Benchmark for C3H6N6O (P21/c)

Volume
- lab: 10.22 Å³/atom (295 K, diffraction)
- calculated, r2SCAN+rVV10: 9.22 Å³/atom